Simulation summary

Task: estimate the PBEsol result for the CaPd2Ge2 (100) surface (space group I4/mmm) (film 6.4 angstroms in thickness).
Answer: work function φ 3.99 eV

Q: What does LDA give for the (100) surface of RuCuAl4 (space group I422) (11.9 Å film)?
A: The electronic density of states near the Fermi level (within about 0.2 eV) is 0.470 states/eV per atom.

Q: What does RPBE give for ordered Mg0.5Cd0.5ZnGeO4 (space group Imm2) (remark: doubtful: it includes the strain energy of another functional's geometry)?
A: The ΔEf is -1.45 eV atom⁻¹.

Q: What does PBE give for the LiErO2 (001) surface (space group I41/amd) (film 7.8 angstroms in thickness)?
A: The net spin moment is 0.75 μ_B/atom.

Q: What does PBEsol give for L12-ordered CuPt3?
A: The density ρ is 19.00 g/cm^3, the nearest-neighbor distance averaged over all atoms is 2.716 Å, the a-axis lattice constant is 3.842 Å, the Cu–neighbour distance averaged over the 12 closest atoms is 2.716 Å and the Pt–neighbour distance averaged over the 12 closest atoms is 2.716 Å.

Task: estimate the PBE0 result for K2Na2OCl2 (space group I4/mmm).
Answer: theoretical band gap 3.23 eV

Q: What does PBEsol give for the neutral point defect Vac_F (next to 3 Ca and 1 Cd) in CaCdF4 (space group R-3m) (24-atom cell, μi = μi(pure element))?
A: The energy of formation is 5.23 eV.

Q: What does r2SCAN give for HCdOCl (space group P63mc)?
A: The a-axis lattice constant is 3.695 Å and the c-axis length is 10.26 Å.
Experimentally, it has a = 3.67, c = 10.29 Å (E0_3 type).

Task: estimate the GFN1-xTB (tight binding) result for Te substituting for Se (site 1 of 2) in WSeS (space group C2/m) (1 in 8) (remark: doubtful: it relaxed to a cell whose proportions differ from the given one's by over 8%).
Answer: theoretical largest gap near EF 1.395 eV and theoretical electronic gap between occupied and empty levels 1.395 eV
As measured, WSeS (P3m1) has an optical gap of 1.84 eV (film, 1 layer, photoluminescence band centre).

Task: estimate the PBEsol result for SnPb3S4 (space group Pm-3m).
Answer: G_VRH 32.15 GPa, VRH Young's modulus 81.90 GPa, Poisson's ratio from the Hill-averaged bulk and shear moduli 0.274, longitudinal wave speed cL in a polycrystal 3.796 km/s, transverse elastic wave velocity in the polycrystal 2.119 km/s and Debye characteristic temperature from elastic data 239.6 K

Q: What does AM05 give for the manganese arsenide (001) surface (space group Pnma) (film 6.0 angstroms in thickness)?
A: The work function φ is 4.76 eV.

Task: estimate the LDA result for the neutral point defect Vac_Se in ZrSSe (space group P3m1) (27-atom cell, μi = μi(pure element)) (remark: doubtful: it includes the strain energy of another functional's geometry).
Answer: energy of formation 2.92 eV

Q: What does WC give for a neutral N vacancy (site 2 of 2) in beta-Si3N4 (space group P63/m) (28-atom cell) (remark: doubtful)?
A: The total spin moment ms of the cell is 0.312 μB and the highest spin moment of any atom is 0.088 μB.

Q: What does PBEsol give for Mg2Cd4SSe5 (space group P3m1) (remark: doubtful: it includes the strain energy of another functional's geometry)?
A: The ΔEf is -0.78 eV atom⁻¹.

Q: What does LDA give for the point defect Sn_V in tetragonal lanthanum vanadate (1 in every 6 substituted) (remark: doubtful)?
A: The total spin moment ms of the cell is 0.999 μB.

Q: What does PBE give for the (11-20) surface of MgCd4Se5 (space group R3m) (4.4 Å film)?
A: The nearest-neighbor distance averaged over all atoms is 2.579 Å, the separation of the film's two opposite outermost atomic planes is 2.660 Å and the minimum distance between any two atoms is 2.514 Å.

Q: What does r2SCAN give for Sn substituting for Sc in thortveitite (Sc2Si2O7) (space group C2/m) (1 in 10) (remark: doubtful: it includes the strain energy of another functional's geometry)?
A: The ΔE_sub is 7.11 eV.

Task: estimate the HSEsol result for the zinc silicon nitride (11-20) surface (space group P3m1) (film 4.6 angstroms in thickness).
Answer: E_vac − E_CBM 4.02 eV

Task: estimate the PBEsol result for the ordered Ta0.5Nb0.5C (110) surface (space group P4/mmm) (film 4.4 angstroms in thickness).
Answer: electronic density of states near the Fermi level (within about 0.2 eV) 0.356 states/eV per atom

Q: What does LDA give for SbAsS3 (space group Pmn21) (remark: doubtful: it includes the strain energy of another functional's geometry)?
A: The formation energy referenced to the Pnma phases of Sb2S3 and As2S3 is 21.38 meV per atom.

Task: estimate the HSE06 result for GST124 (space group R3m).
Answer: theoretical band gap 0.43 eV

Q: What does r2SCAN+D3(BJ) give for SnPtSSe3 (space group P3m1)?
A: The a-axis lattice constant is 3.729 Å and the c-axis length is 11.50 Å.

Task: estimate the PBE+D3(BJ) result for ordered Hf0.25Zr0.25Ti0.5S2 (space group P2/m).
Answer: theoretical electronic gap between occupied and empty levels 0.090 eV

Task: estimate the SevenNet-l3i5 (machine-learned potential) result for the HfNbCN (11-20) surface (space group P3m1) (film 9.3 angstroms in thickness).
Answer: surface energy σ 2.42 J/m^2

Q: What does r2SCAN give for Li4H8O4I3Cl (space group Pm) (remark: doubtful: it includes the strain energy of another functional's geometry)?
A: The ΔEf is -1.32 eV atom⁻¹.

Task: estimate the HSE06@PBE result for the Cs2MoTlF6 (110) surface (space group Fm-3m) (film 13.5 angstroms in thickness).
Answer: highest spin moment of any atom 2.458 μB

Task: estimate the vdW-DF-cx result for the cubic gallium nitride (110) surface (film 4.8 angstroms in thickness).
Answer: theoretical minimum direct band gap 1.659 eV
In experiments on bulk GaN (zincblende, F-43m), the band gap is 3.3 eV (0 K, direct).

Task: estimate the PBE result for ordered TiCoSb0.75As0.25 (space group P-43m).
Answer: ΔEf -0.68 eV atom⁻¹

Task: estimate the PBE+D3(BJ) result for a neutral V vacancy in α-V2O5 (space group Pmmn) (28-atom cell) (remark: doubtful).
Answer: highest spin moment of any atom 0.871 μB

Q: What does PBE give for the IrCo2Pt (100) surface (space group I-4m2) (film 3.7 angstroms in thickness)?
A: The work function φ is 4.69 eV.

Q: What does optB86b-vdW give for the neutral point defect Vac_Se in ordered ZnS0.5Se0.5 (space group P-4m2) ((001) biaxial strain ε = +3%, 32-atom cell, relative to the pure elements) (remark: doubtful: it includes the strain energy of another functional's geometry)?
A: The energy of formation is 3.64 eV.

Q: What does r2SCAN+rVV10 give for Pb2SnSeTe2 (space group P-3m1)?
A: The ΔEf is -0.48 eV atom⁻¹.